PBEsol run on monoclinic CoNiGeSi in Pm, +1% (001) biaxial strain finished: average volume per atom = 12.4 Å^3/atom
r2SCAN run on TiScBr6 in R-3, on the lattice of TiGaBr6 finished: spin polarization around the Fermi energy = 100 %, maximum site-projected spin moment = 0.923 Bohr magnetons
rVV10 run on gamma-glycine (C2H5NO2) in P31, under 4 GPa pressure finished: average volume per atom = 7.0 Å^3/atom [measured: C2H5NO2 (P31) at ambient pressure: volume = 7.80 Å³/atom (173 K, diffraction)]
SCAN+rVV10 run on monoclinic In3Al5PAs7 in Pm (remark: doubtful: it includes the strain energy of another functional's geometry) finished: ΔHf = -0.47 eV/atom